Simulation summary

Within DFT (r2SCAN), CdZnTe2 (Pmc21) is found to have a formation energy of -0.55 eV per atom.

Cs₂MgI₄ (I4/mmm, No. 139) was studied in evGW0@r2SCAN, where its calculated band gap equals 5.03 eV.

Within DFT (LDA), strontium nitride fluoride (R3̄m, No. 166) (remark: without LO-TO splitting) is found to have a highest zone-center phonon frequency of 440 cm⁻¹.

KLa₂NbO₆ (C2/m, No. 12) (+2% (001) biaxial strain) was studied in hybrid DFT (HSE06), where its volume equals 16.1 Å³ per atom.

Within r2SCAN+rVV10, Hf₃S₂Se₃Te (P3m1, No. 156) is found to have a density of states within about 0.2 eV of the Fermi level of 0.167 states/eV per atom.

Mg2CoSn (P63/mmc) (+1% uniaxial strain along [11-20]) was studied in DFT-PBEsol (remark: without LO-TO splitting), where its highest zone-center phonon frequency equals 288 cm⁻¹.

AgGaBr₂I₂ (P1, No. 1) was studied in DD-RSH-CAM, where its calculated band gap equals 4.99 eV.

CdHg2Zn2Se5 (I-4m2) (+2% biaxial strain in the (001) plane) was studied in DFT (r2SCAN), where its volume equals 26.8 Å³ per atom.

Within SevenNet-0 (machine-learned potential), LiCa₄P₃N₆ (Im3̄m, No. 229) is found to have a longitudinal speed of sound in a polycrystal of 5.742 km/s, a transverse speed of sound in a polycrystal of 2.707 km/s and an elastic Debye temperature of 375.9 K.

TaFePtPd (I4̄m2, No. 119) (+1% (001) biaxial strain) was studied in PBEsol+DMFT, where its largest lasting moment of a d shell in the paramagnet equals 1.907 μB, its largest instantaneous moment of a d shell equals 2.368 μB and its mass enhancement of the quasiparticles equals 3.552.

Within r2SCAN+D3(BJ), Hf₂PtS₆ (P3̄m1, No. 164) ([112̄0] axis strained uniaxially by +2%) is found to have an energy relative to the unstrained cell of 3.957 meV/atom and a uniaxial stress, positive in tension of 2.982 GPa.

Within MEAM (force field), PdCu₄ (I4/m, No. 87) ([001] axis strained uniaxially by +0.75%) is found to have a volume of 12.0 Å³ per atom. Experiment gives unstrained PdCu4 (P42/m) a volume of 12.44 Å³/atom (diffraction).

AgCuGa₂S₂Te₂ (C2, No. 5) was studied in SevenNet-l3i5 (machine-learned potential), where its shear modulus (Hill average) equals 16.99 GPa, its Young's modulus (Hill average) equals 45.88 GPa, its highest zone-centre vibration of the computed cell equals 288.9 cm⁻¹, its Poisson's ratio (Hill average) equals 0.351, its longitudinal speed of sound in a polycrystal equals 3.756 km/s and its transverse speed of sound in a polycrystal equals 1.801 km/s.

Within HSEsol, Zr₃C (Immm, No. 71) is found to have a volume of 18.8 Å³ per atom.

Within PET-OMat-S (machine-learned potential), HfZrAu₈ (P4/m, No. 83) is found to have a bulk modulus of 145 GPa.

Within DFT-PBEsol, cubic perovskite strontium ferrate(IV) (Pm3̄m, No. 221) (+1.5% (110) biaxial strain) is found to have a volume of 11.1 Å³ per atom.